Computed values

Formula; Symmetry; Case; lab value; Method; Remark; Result
Mn3Sn; Pm-3n; -; -; HSE06; "not the ground state; doubtful: it includes the strain energy of another functional's geometry"; energy relative to the P63/mmc phase 18.01 meV atom⁻¹
hexagonal NaSrSb; P6_3/mmc; -0.5% uniaxial strain along [1-100]; -; HSE06; -; atomic volume 31.8 A^3/atom
monoclinic TiMnO4; P2_1/c; -1% biaxial strain in the (001) plane; -; HSE06; -; net magnetic moment μ 0.00 μB per atom
alpha-PbO2; Pbcn; -; volume 13.49 Å³/atom (diffraction); MACE-MPA-0 (machine-learned potential); -; atomic volume 14.4 A^3/atom
ScHf3C2Te2; P3m1; -; -; MACE-MPA-0 (machine-learned potential); without LO-TO splitting; highest phonon wavenumber at q = 0 (without LO–TO splitting) 406 cm⁻¹
orthorhombic Al4CO4; Cmc2_1; +1% uniaxial strain along [001]; -; MACE-MPA-0 (machine-learned potential); -; "strain energy per atom 0.599 meV atom⁻¹; applied uniaxial stress (σ > 0 for tension) 1.541 GPa"
rhombohedral CdIrF6; R-3; -; -; GGA-PBEsol; without LO-TO splitting; highest phonon wavenumber at q = 0 (without LO–TO splitting) 613 cm⁻¹
tetragonal Al5N4P; I-4m2; -; -; MACE-MPA-0 (machine-learned potential); -; "Voigt–Reuss–Hill shear modulus 80.86 GPa; Young's modulus (Voigt–Reuss–Hill average) 208.2 GPa; elastic stiffness coefficient c11 275.2 GPa; elastic stiffness coefficient c12 77.05 GPa; elastic stiffness coefficient c13 133.8 GPa; elastic stiffness coefficient c33 231.0 GPa"
orthorhombic MgAgZn2Se4; Fmm2; -; -; HSE06; -; theoretical bandgap energy 0.00 eV
hexagonal HfPdP; P-62m; on the lattice of HfPdAs; -; r²SCAN; -; electronic density of states near the Fermi level (within about 0.2 eV) 0.531 states/eV per atom
monoclinic K2Li2MoO4; C2/m; -; -; GGA-PBEsol; -; wavenumber of the lowest-lying optical phonon at the Brillouin zone centre (negative if imaginary) 109.2 cm⁻¹
tetragonal Cd3Dy; I4/mmm; +1.2% uniaxial strain along [110]; -; GGA-PBEsol; -; atomic volume 22.2 A^3/atom
Mg2Cu3ZnS6; P2/m; -; -; PET-OMAD-S (machine-learned potential); -; formation enthalpy -0.62 eV per atom
Mg2InSbN4; Pmn21; -; -; GW (G₀W₀@PBEsol); -; theoretical bandgap energy 2.02 eV
cubic Ba2IrCuO6; Fm-3m; -; -; PBEsol+SOC; -; electronic density of states near the Fermi level (within about 0.2 eV) 0.993 states/eV per atom
orthorhombic AlBN2; Pmm2; at 2 GPa; -; LDA; doubtful; me* 0.51 m0
cubic CmO2; Fm-3m; -; -; HSE06; doubtful; "electronic density of states near the Fermi level (within about 0.2 eV) 0.073 states/eV per atom; electron spin polarization in an energy window around EF 100 %"
tetragonal FeIr6Cu; P4/mmm; -; -; GGA-PBEsol; -; "theoretical density 19.59 g/cc; average nearest-neighbour interatomic distance 2.654 Å; cell length a 3.779 Å; lattice constant c 7.555 Å; mean bond length between the Ir site and its 12 nearest neighbours 2.672 Å"
BaGa4O7; Pmn21; -1% biaxial strain in the (001) plane; -; GGA-PBEsol; -; "hole eff. mass (directional harmonic avg.) 2.495 m0; strain energy per atom 0.955 meV atom⁻¹; average of the two in-plane principal stresses (tension taken as positive) -0.834 GPa"
orthorhombic Fe2Ir; Cmcm; -; -; GGA-PBEsol; not the ground state; "cell length a 2.582 Å; lattice parameter b 13.16 Å; lattice constant c 4.009 Å; theoretical density 14.82 g/cc; average nearest-neighbour interatomic distance 2.483 Å"
CO2; P42/mnm; at 0.5 GPa; CO2 (solid, Pa-3) at ambient pressure: density 1564 kg/m³, or 1.564 g/cm³ (194.25 K, solid at equilibrium with its vapour); HSE06+D3; -; "lattice constant c 4.747 Å; theoretical density 1.705 g/cc; average nearest-neighbour interatomic distance 1.162 Å; minimum distance from C to its nearest neighbors 1.162 Å; distance from C to its farthest first-shell neighbor 1.162 Å; ΔV/V -5.409 %"
orthorhombic NiGe2; Cmce; +2% biaxial strain in the (010) plane; -; v2-sregTM; -; electronic density of states near the Fermi level (within about 0.4 eV) 0.384 states/eV per atom
tetragonal AgSc2CSn; P4/mmm; on the lattice of MgSc2CSn; -; BEEF-vdW; -; compression modulus 94 GPa
trigonal InGa7Se5S3; P3m1; -1.5% biaxial strain in the (0001) plane; -; rev-vdW-DF2; -; me* 0.15 m0
tetragonal NaGaTe2; P-4m2; +1% biaxial strain in the (001) plane, other dimensions held; -; HSE06; -; "theoretical lowest direct band-gap energy E_dir 1.152 eV; 50th-percentile optical transition energy 5.277 eV; strain energy per atom 1.201 meV atom⁻¹; average of the two in-plane principal stresses (tension taken as positive) 0.630 GPa"
rhombohedral BeZn6Se7; R3m; -; -; GGA-PBEsol; -; "hole eff. mass (directional harmonic avg.) 0.272 m0; Voigt–Reuss–Hill shear modulus 30.49 GPa; Young's modulus (Voigt–Reuss–Hill average) 79.37 GPa; elastic stiffness coefficient c11 112.5 GPa; elastic stiffness coefficient c12 45.90 GPa"
PdAgZnCd; F-43m; -; -; HSE06; without LO-TO splitting; highest phonon wavenumber at q = 0 (without LO–TO splitting) 158 cm⁻¹
monoclinic Ge4Se5S; C2/m; -; -; HSE06; -; electronic density of states near the Fermi level (within about 0.2 eV) 0.229 states/eV per atom
hexagonal ZrS2; P6_3mc; -; -; HSE06; -; me* 0.73 m0
monoclinic W2Pt4Ni3; C2/m; +2.4% uniaxial strain along [100], other dimensions held; -; HISS; -; theoretical bandgap energy 0.00 eV
triclinic C4H5BrAtN3; P-1; -; -; PET-MAD-S 1.6+D3(BJ) (machine-learned potential); -; "Voigt–Reuss–Hill shear modulus 5.89 GPa; Young's modulus (Voigt–Reuss–Hill average) 14.93 GPa; Poisson's ratio (Voigt–Reuss–Hill average) 0.267"
rhombohedral Mn7Co; R-3m; -; -; HSE06; -; net magnetic moment μ 3.85 μB per atom